DFT results

At the DFT (r2SCAN) level, Cu3TaSe3S [R3m] shows a static dielectric constant κ of 7.
At the DFT (PBEsol) level, zircon-type HfSiO4 shows a static dielectric constant κ of 12. As measured, HfSiO4 (I41/amd) has a static permittivity of 9.71 (powder, LCR meter at 1 MHz).
According to DFT (PBEsol), KCsSiF6 [No. 216] has a static dielectric constant κ of 9.
At the DFT (PBEsol) level, Sn2MgBr6 [No. 162] shows a static dielectric constant κ of 19.